Simulation summary

rhombohedral manganese platinum nitride Mn₃PtN (R3̄m), pressure: 4 GPa by PBEsol => (V − V_0)/V_0 -3.620 %
tetragonal silver cadmium antimonide AgCdSb₃ (I4mm) by PBE (remark: doubtful) => density of electronic states g(E) within roughly 0.2 eV on either side of the Fermi level 0.459 states/eV per atom
monoclinic ordered MgGe₀.₅Si₀.₅N₂ (Pc), +2.4% strain applied along the [100] axis by PBEsol => lattice parameter along the a axis 5.208 angstrom, b-axis length 5.373 angstrom, unit cell dimension c 8.313 angstrom, crystallographic density D_x 3.753 g/cc, average nearest-neighbor distance 1.851 angstrom, shortest N–neighbor distance in the first coordination shell 1.751 angstrom
tetragonal CdO (cadmium(II) oxide) (P4/nmm) by rVV10 => crystallographic density D_x 7.261 g/cc, average nearest-neighbor distance 2.278 angstrom, lattice parameter along the a axis 4.251 angstrom, unit cell dimension c 3.251 angstrom, average distance from the Cd site to its 4 nearest neighbors 2.278 angstrom; vs measured: CdO (cubic, Fm-3m): density 8150 kg/m³ (298 K)
MgSn3O4 (P4mm) by rev-vdW-DF2 => enthalpy of formation -1.69 eV/atom
CdSb-type zinc monoantimonide by PBEsol => crystallographic density D_x 6.526 g/cc, average nearest-neighbor distance 2.638 angstrom, lattice parameter along the a axis 6.155 angstrom, b-axis length 7.674 angstrom, unit cell dimension c 8.064 angstrom, average distance from the Zn site to its 5 nearest neighbors 2.704 angstrom; vs measured: density 6.33 g/cm³ (orthorhombic, 298 K), a = 6.162 Å (orthorhombic ZnSb, single crystal, 9 K, single-crystal XRD, on the paper's own axes)
HfTe2 (P-3m1), -2% biaxial strain in the (0001) plane by LDA => density of electronic states g(E) within roughly 0.2 eV on either side of the Fermi level 0.329 states/eV per atom, average Fermi velocity 5.731 10⁵ m/s
GaBP2 (R3m) by PBE => orientationally averaged effective hole mass (harmonic average) 0.275 mₑ, arithmetic mean of the Voigt and Reuss shear moduli 75.89 GPa, aggregate Young's modulus Y (VRH) 183.0 GPa, single-crystal elastic constant C11 200.4 GPa, single-crystal elastic constant C12 46.87 GPa
alpha-gallium(III) nitride, pressure: 10 GPa by SevenNet-0 (machine-learned potential) => V/N 11.2 Å³/atom; vs measured: GaN (P63mc) at ambient pressure: volume 11.52 Å³/atom (diffraction)
monoclinic zirconium titanium nitride ZrTi₅N₆ (C2/m), (001) in-plane biaxial strain of -3% by optB88-vdW => density of electronic states g(E) within roughly 0.4 eV on either side of the Fermi level 0.393 states/eV per atom
AgIn2 (I4/mcm) by PBEsol => density of electronic states g(E) within roughly 0.2 eV on either side of the Fermi level 0.375 states/eV per atom
rhombohedral Cl1 I1 In1 Na1 (R3m), pressure: 2 GPa by B3LYP => calculated minimum vertical band gap 3.765 eV
PtAg2Au3 (P4mm) by PBE => calculated band-gap energy 0.00 eV
trigonal Ga1 In2 N2 Sb1 (P3m1) by r2SCAN+rVV10 (remark: doubtful: it includes the strain energy of another functional's geometry) => enthalpy of formation -0.14 eV/atom
hexagonal Ba3 Se1 Te2 (P6̄m2) by GW (G0W0@PBE) => calculated minimum vertical band gap 3.125 eV
trigonal ordered HgGa₀.₅Al₀.₅O₂ (P3̄m1) by PBE (remark: without LO-TO splitting) => highest Γ-point phonon frequency 575 1/cm
Sc2GeSiO7 (Cm), -0.8% biaxial strain in the (001) plane by LDA => calculated minimum vertical band gap 4.568 eV
rhombohedral Ge3 N8 Zr3 (R3) by PET-MAD-S 1.6 (machine-learned potential) => K_0 123 GPa
tetragonal Pb₂InTaO₆ (lead indium tantalate) (P4/mmm) by PBE (remark: without LO-TO splitting) => highest Γ-point phonon frequency 733 1/cm
monoclinic ordered Hf₀.₅Zr₀.₅Si₂N₄ (Pm) by HSE06 => calculated minimum vertical band gap 3.381 eV
orthorhombic ordered Ge₀.₅Si₀.₅O₂ (Pmn2₁) by PBEsol => calculated minimum vertical band gap 2.900 eV
monoclinic tantalum vanadium niobium oxide TaVNb₂O₁₀ (Cm) by vdW-DF-cx (remark: doubtful: the cells may differ in a second way, such as a distortion that only some of them made, so their differences needn't come from the stated change) => calculated minimum vertical band gap 1.264 eV
rhombohedral MgSiAs₂ (magnesium silicon arsenide) (R3̄m), (0001) in-plane biaxial strain of +2% by PBE => density of electronic states g(E) within roughly 0.2 eV on either side of the Fermi level 0.493 states/eV per atom, average Fermi velocity 5.729 10⁵ m/s, average of the two in-plane principal stresses (tension taken as positive) 2.675 GPa
cubic niobium arsenide Nb₃As (Pm3̄n), +1.12% shear, axes [001] and [110] by PBE (remark: doubtful) => density of electronic states g(E) within roughly 0.2 eV on either side of the Fermi level 0.465 states/eV per atom